Computed values

r²SCAN predicts that TlPtHfLi (F-43m, cubic) has a volume per atom of 17.2 Å³ per atom. r²SCAN+D3(BJ) predicts that Ba2Sb2O7 (Imma, orthorhombic) has a volume per atom of 14.7 Å³ per atom. MACE-MPA-0+D3(BJ) (machine-learned potential) predicts that MgCdZn2S4 (Amm2) has a volume per atom of 21.5 Å³ per atom. SevenNet-0 (machine-learned potential) predicts that Cd3Se2Te (P3m1, trigonal) (under biaxial strain of +1.5% in the (0001) plane) has a volume per atom of 32.5 Å³ per atom. rev-vdW-DF2 gives Sc2YN (R-3m, rhombohedral) a volume per atom of 19.3 Å³ per atom. rev-vdW-DF2 predicts that Ba2AlTe4 (P21/m) has a volume per atom of 37.1 Å³ per atom. r²SCAN gives germanium-I (P = 3 GPa) a volume per atom of 22.0 Å³ per atom. Experimentally, Ge (Fd-3m) at ambient pressure has a volume of 22.64 Å³/atom (298 K, diffraction). HSE gives Mo3ZrC4 (I4/mmm, tetragonal) a volume per atom of 10.7 Å³ per atom. SCAN+rVV10 gives CuNbF6 (Fm-3m) a volume per atom of 16.4 Å³ per atom. MACE-MPA-0+D3(BJ) (machine-learned potential) predicts that SiN2 (Pa-3) (+0.5% uniaxial strain along [110]) has a volume per atom of 7.3 Å³ per atom. revTPSS predicts that Hf4N (Pm-3m, cubic) has a volume per atom of 17.8 Å³ per atom. r²SCAN gives Ru3HfB (Pm-3m, cubic) a volume per atom of 13.7 Å³ per atom. DFT-LDA predicts that PtSn2S3Se3 (P3m1, trigonal) (+2.4% uniaxial strain parallel to [0001]) (remark: doubtful: it relaxed to a cell whose proportions differ from the given one's by over 8%) has a volume per atom of 21.7 Å³ per atom. SevenNet-l3i5 (machine-learned potential) predicts that In3MgBa2 (Cm, monoclinic) (under biaxial strain of +0.75% in the (001) plane) has a volume per atom of 33.8 Å³ per atom. HISS predicts that CuAuSn8 (C222) has a volume per atom of 24.3 Å³ per atom. MACE-MPA-0 (machine-learned potential) gives RuCuGaAl (F-43m) a volume per atom of 13.2 Å³ per atom.